| Compound | Space group | System | Theory | Remark | Result | experiment |
|---|---|---|---|---|---|---|
| ordered In₀.₅Ga₀.₅S | P6̄m2, no. 187 | - | DFT (LDA) | - | formation enthalpy -0.68 eV per atom | - |
| Ba₄Zr₃SnO₁₂ (barium zirconium tin oxide) | P4/mmm, no. 123 | (001) in-plane biaxial strain of +1% | DFT-PBEsol | - | cell parameter a 4.215 Å; lattice parameter c 16.53 Å; D_calc 6.412 g/cm³; mean nearest-neighbor separation 2.253 Å; minimum distance from Ba to its nearest neighbors 2.920 Å; longest Ba–neighbour distance in the first coordination sphere 2.980 Å | - |
| Hf₂ZrTiO₈ (hafnium zirconium titanium oxide) | C222, no. 21 | (001) in-plane biaxial strain of +1% | DFT-r2SCAN | - | mean atomic volume 13.5 Å³ per atom | - |
| anatase TiO2 | I41/amd | +1.6% biaxial strain in the (100) plane | Buckingham (force field) | - | mean atomic volume 11.6 Å³ per atom | unstrained TiO2 (I41/amd): volume = 11.35 Å³/atom (298 K, diffraction) |
| Bi4AsTe4I | C2/m | - | PBE+D3 | - | mean atomic volume 34.1 Å³ per atom | - |
| GaSc₅N₆ (gallium scandium nitride) | Amm2, no. 38 | (001) in-plane biaxial strain of -0.5% | DFT-r2SCAN | - | mean atomic volume 13.0 Å³ per atom | - |
| Zn₃SSe₂ | I4̄m2, no. 119 | - | revPBE+D3(BJ) | - | formation enthalpy -0.60 eV per atom | - |
| Hf₇CN₆ | R3̄m, no. 166 | (0001) in-plane biaxial strain of +1% | DFT-PBEsol | - | mean atomic volume 11.6 Å³ per atom | - |
| Al₃PAs₂ | Imm2, no. 44 | with the lattice vectors of Ga₃PAs₂ | DFT-r2SCAN | - | theoretical direct band gap 1.967 eV | - |
| InAl2BP4 | P3m1 | +1.5% uniaxial strain along [0001] | optB88-vdW | without LO-TO splitting | maximum zone-center phonon frequency (no LO-TO splitting) 658 cm^-1 | - |
| HgCdSTe | P3m1, no. 156 | (0001) in-plane biaxial strain of -1% | vdW-DF-C09 | - | strain energy per atom 1.223 meV per atom; direction-averaged in-plane stress σ_ip (positive for tension) -0.725 GPa | - |
| TaMo5N6 | Cm | - | PET-OMat-S (machine-learned potential) | - | lowest zone-center optical phonon frequency (negative if imaginary) 99.36 cm^-1 | - |
| GeSi₂N₄ | P2₁/m, no. 11 | external pressure of 10 GPa | DFT-PBEsol | - | directionally averaged hole effective mass (harmonic mean) 1.110 m_e | - |
| NbWVSi6 | I4mm | - | PET-OMat-S (machine-learned potential) | - | bulk modulus 178 GPa | - |
| intermetallic Zn₆InBi | R3̄m, no. 166 | - | DFT-PBE | - | theoretical band gap 0.00 eV | - |
| LiFePO4 | Pnma | +1.6% biaxial strain in the (100) plane | DFT-PBE | not the ground state | cell parameter a 10.27 Å; cell length b 6.132 Å; lattice parameter c 4.809 Å; D_calc 3.462 g/cm³; mean nearest-neighbor separation 1.715 Å; minimum distance from Fe to its nearest neighbors 2.084 Å | LiFePO4 (olivine, Pnma): a = 10.337, b = 6.011, c = 4.695 Å (Pnma setting, X-ray powder diffraction, on the paper's own axes); unstrained LiFePO4 (olivine, Pnma): density = 3.6 g/cm³ (theoretical (X-ray) density) |